DFT results

* tetragonal Al8Cu2NiTi [P422, tetragonal]: GGA-PBEsol atomic volume 15.1 Å³ per atom
* hexagonal ordered Si0.5Ge0.5 [P-6m2, hexagonal], under 2 GPa: GFN1-xTB (tight binding) atomic volume 22.5 Å³ per atom
* monoclinic MoSSe [Cm, monoclinic], under 2 GPa: GFN1-xTB (tight binding) (remark: doubtful: it relaxed to a cell whose proportions differ from the given one's by over 8%) atomic volume 18.3 Å³ per atom
* Al4HfZrC5 [R3m], +1% biaxial strain in the (0001) plane: r²SCAN atomic volume 12.1 Å³ per atom
* hexagonal In2CuGeO6 [P-6m2, hexagonal], (11-20) biaxial strain, ε = -3%: LDA atomic volume 11.3 Å³ per atom
* tetragonal Hf2LaNaO6 [I-42m, tetragonal]: r²SCAN atomic volume 13.2 Å³ per atom
* monoclinic Mo2As3 [C2/m, monoclinic]: GGA-PBEsol atomic volume 16.9 Å³ per atom
* SnSi2O6 [C222]: GGA-PBE atomic volume 16.5 Å³ per atom
* rhombohedral ordered Sn0.25Si0.25Ge0.5 [R3m, rhombohedral], +0.8% uniaxial deformation along [0001]: GFN1-xTB (tight binding) atomic volume 25.4 Å³ per atom
* inverse perovskite PbBa3O: GGA-PBEsol atomic volume 32.0 Å³ per atom [experimental value: volume 32.54 Å³/atom (diffraction)]
* YbC6 [P63/mmc]: PET-OMat-S (machine-learned potential) atomic volume 10.0 Å³ per atom
* orthorhombic Cu2Ni3Co3 [Pmm2, orthorhombic], (100) biaxial strain, ε = -1%: PET-OMat-S (machine-learned potential) atomic volume 10.9 Å³ per atom